compound & space group & system & theory & remark & result & measured \\
\hline
CaF$_2$ & Fm-3m & neutral vacancy on the fluorine sublattice (VF), simulation box of 24 atoms & PBE+D2 & - & net spin moment of the cell 1 μB; largest spin moment on one atom 0.031 μB & - \\
KF & Fm-3m & (0 0 1) surface, film thickness 10.8 Å & PBE+D3(BJ) & - & calculated smallest direct gap 5.147 eV & bulk KF (rock-salt, Fm-3m): band gap 11.0 eV (approximate) \\
ordered W$_{0.5}$Mo$_{0.5}$ & - & thin film exposing the (010) face, approx. thickness: 9 Å, orientation: {110} (parent cubic basis), substitution: Ru for outermost Mo & LDA & - & work function 5.06 eV & - \\
tetragonal HfO$_2$ & - & tin replacing hafnium (SnHf), +0.75% (001) epitaxial strain, dopant fraction 1/8 & PBE & doubtful & substitution energy 6.06 eV & - \\
fluorite-type PtAl$_2$ & - & - & rev-vdW-DF2 & - & volume 17.3 Å³/atom & volume 17.20 Å³/atom (diffraction) \\
Li4GeS3O & Cmc21 & - & PBE & - & mean electronic relative permittivity 4.222; long-wavelength refractive index (mean over directions) 2.055 & - \\
ordered Hg$_{0.5}$Zn$_{0.5}$Se & P3m1 & (11-20) surface, film thickness 4.1 Å & PBEsol & - & electron affinity 3.82 eV & - \\
Ti$_2$GeO$_6$ & C2 & - & MACE-MPA-0 (machine-learned potential) & - & bulk modulus 19 GPa & - \\
bronze-phase TiO$_2$ & - & - & LDA & doubtful: it includes the strain energy of another functional's geometry & energy of formation -3.41 eV/atom & TiO2 (phase not stated): formation enthalpy -944.7 kJ/mol (298 K) \\
SnPt$_2$SSe$_5$ & Cm & - & PBE+D3(BJ) & - & energy of formation -0.39 eV/atom & - \\
α-NaAlO$_2$ & R-3m & (11-20) surface, film thickness 5.7 Å & PBEsol+D3(BJ) & - & electron affinity 1.82 eV & - \\
lacunar spinel Mo$_4$GaSe$_8$ & - & (0 0 1) surface, film thickness 10.1 Å & PBEsol & - & work function 4.92 eV & - \\